rev-vdW-DF2 predicts that AuZn [P63/mmc] (remark: doubtful: it includes the strain energy of another functional's geometry) has an energy of formation of -0.14 eV/atom. Experiment gives AuZn (Pm-3m) a formation enthalpy of -46.1 kJ/mol, or -0.239 eV/atom (298 K).

DFT (PBEsol) predicts that RuNi6Al7 [P4/mmm] (remark: doubtful: it includes the strain energy of another functional's geometry) has an energy of formation of -0.66 eV/atom.

SevenNet-l3i5 (machine-learned potential) gives LaAlO3 [C2/m] an energy of formation of -3.18 eV/atom. As measured, LaAlO3 (perovskite, R-3c) has a formation enthalpy of -1801.6 kJ/mol (298 K).

MACE-MPA-0 (machine-learned potential) predicts that ScTaO4 [I41/a] has an energy of formation of -3.29 eV/atom.

DFT (PBE) predicts that ordered Hf0.5Ti0.5O2 [Pmmm] has an energy of formation of -3.25 eV/atom. As measured, HfTiO4 (orthorhombic alpha-PbO2 type, disordered, Pbcn) has a formation enthalpy of -2034 kJ/mol (powder, 298 K, oxide-melt solution calorimetry with tabulated oxide enthalpies).

PET-OMAD-S (machine-learned potential) predicts that Au2Ge2Te5 [P-3m1] has an energy of formation of -0.07 eV/atom.

PBE+rVV10L predicts that ScAlO3 [R3c] has an energy of formation of -3.31 eV/atom.

DFT (PBE) predicts that PtNiGeSi [Pmn21] (remark: doubtful: it includes the strain energy of another functional's geometry) has an energy of formation of -0.48 eV/atom.

DFT (LDA) predicts that PbSi5Ge3C3 [Cm] (remark: doubtful: it includes the strain energy of another functional's geometry) has an energy of formation of 0.40 eV/atom.

revPBE+D3(BJ) gives MgSn2O3 [Cmc21] (remark: doubtful: it includes the strain energy of another functional's geometry) an energy of formation of -1.58 eV/atom.

DFT (PBE) predicts that InGaO3 II (remark: doubtful: it includes the strain energy of another functional's geometry) has an energy of formation of -1.64 eV/atom.

r²SCAN+D3(BJ) predicts that a sheet of Cu2WP2Cl2 [Fmm2] (1 layer) has an energy of formation of -0.07 eV/atom.

PBE+D3(BJ) gives BiSbTe3 [C2/m] an energy of formation of -0.18 eV/atom.

DFT (LDA) predicts that Zn3CdTe4 [P-43m] (remark: doubtful: it includes the strain energy of another functional's geometry) has an energy of formation of -0.35 eV/atom.

DFT (LDA) gives alpha-MoSi2 [I4/mmm] (remark: doubtful: it includes the strain energy of another functional's geometry) an energy of formation of -0.59 eV/atom. Experiment gives it a formation enthalpy of -130 kJ/mol.

DFT (PBE) gives NaLaHf2O6 [I-42m] an energy of formation of -3.28 eV/atom.

DFT (PBEsol) gives Ag2Se [P212121] (remark: doubtful: it includes the strain energy of another functional's geometry) an energy of formation of -0.05 eV/atom. Experimentally, Ag2Se (P212121) has a formation enthalpy of -43 kJ/mol (298 K, thermochemical tables).

PET-MAD-S 1.6 (machine-learned potential) predicts that NaLi2Sc3N3Cl3 [Cm] has an energy of formation of -1.85 eV/atom.

DFT (PBE) predicts that Si6C3SnGe2 [Cm] has an energy of formation of 0.37 eV/atom.

DFT (PBE) predicts that tetragonal SrTiO3 has an energy of formation of -3.15 eV/atom. When SrTiO3 (Pm-3m) is measured, the formation enthalpy is -1671 kJ/mol (298 K, Kubaschewski's thermochemical tables).

DFT (PBEsol) predicts that AgInSn [P3m1] has an energy of formation of 0.02 eV/atom.

PBE+D3(BJ) gives Bi2SbAsS4I4 [Pm] an energy of formation of -0.54 eV/atom.

PET-MAD-S 1.6+D3(BJ) (machine-learned potential) predicts that Sb2SSeTe [R3m] has an energy of formation of -0.20 eV/atom.

DFT (LDA) gives ScGeBiTe4 [R3m] an energy of formation of -0.52 eV/atom.

rVV10 gives PbGeF4 [P21] an energy of formation of -2.37 eV/atom.

DFT (LDA) predicts that alpha-PbO2-type SnO2 has an energy of formation of -1.86 eV/atom. Measurements on SnO2 (cassiterite, P42/mnm) find a formation enthalpy of -580.74 kJ/mol (298 K).

DFT (LDA) predicts that Sn3S5Se [Cm] (remark: doubtful: it includes the strain energy of another functional's geometry) has an energy of formation of -0.48 eV/atom.

PBE+D3(BJ) gives a sheet of InGaS2 [R3m] (1 layer) an energy of formation of -0.58 eV/atom.

DFT (LDA) gives Nb2O5 [Pbam] (remark: doubtful: it includes the strain energy of another functional's geometry) an energy of formation of -2.94 eV/atom. Experimentally, Nb2O5 (phase not stated) has a formation enthalpy of -1903.3 kJ/mol.

r²SCAN+D3(BJ) predicts that Sb2Se2Te [R-3m] has an energy of formation of -0.20 eV/atom.

PBE+D3(BJ) gives In2Ga2As3Sb [R3m] (remark: doubtful: it includes the strain energy of another functional's geometry) an energy of formation of -0.17 eV/atom.

WC gives ZnCdSn2As2P2 [P1] (remark: doubtful: it includes the strain energy of another functional's geometry) an energy of formation of -0.13 eV/atom.